DFT results

Al4Bi2AsSb (P-42m); LDA; bulk modulus 55 GPa
Ta2O5 (tantalum(V) oxide) (Pmmn), -1% biaxial strain in the (100) plane; GGA-PBE; lattice parameter b 12.97 Å; c-axis lattice parameter 3.870 Å
K4PtNiH4 (P4/mmm); GGA-PBEsol (remark: doubtful: the gap is so narrow that the bands may be crossed or inverted); computed E_g (direct) 0.075 eV
InSb (indium(III) antimonide) (P-6m2); GGA-PBE; formation energy 0.11 eV/atom; vs observed: InSb (F-43m): formation enthalpy -30.5 kJ/mol, or -0.158 eV/atom
Li2Mg (Cmcm); LDA; D(E) averaged from about 0.2 eV below to about 0.2 eV above E_F 0.474 states/eV per atom
In6PAs4Sb (P3m1); PET-OMat-S (machine-learned potential); Voigt–Reuss–Hill shear modulus 23.68 GPa; Hill Young's modulus E_H 60.72 GPa; elastic stiffness coefficient c11 82.02 GPa; elastic stiffness coefficient c12 30.67 GPa; elastic stiffness coefficient c13 25.68 GPa; elastic stiffness coefficient c33 90.30 GPa
RuNiGe2 (Pmc21), +2.4% biaxial strain in the (001) plane; r²SCAN; maximum distance from Ni to its first-shell neighbors 2.520 Å; relative change in the (001) interplanar spacing -1.752 %
CaPbW2O8 (I-4), at 15 GPa; GGA-PBE; cell volume per atom 12.5 Å³ per atom
CuNiNbO4 (P4122); PBE+U; net magnetic moment μ 0.29 μB per atom
Cu3TaAs2I2 (Cmm2); GGA-PBEsol; maximum distance from As to its first-shell neighbors 2.464 Å
rhombohedral lanthanum aluminum oxide, +1% biaxial strain in the (11-20) plane; LDA; hole effective mass m_h* harmonically averaged over directions 1.383 mₑ; strain energy per atom 2.142 meV atom⁻¹; mean in-plane stress (negative in compression) 3.766 GPa
ordered ZrS1.5Se0.5 (P3m1); HSE06@PBE; computed E_g (direct) 2.097 eV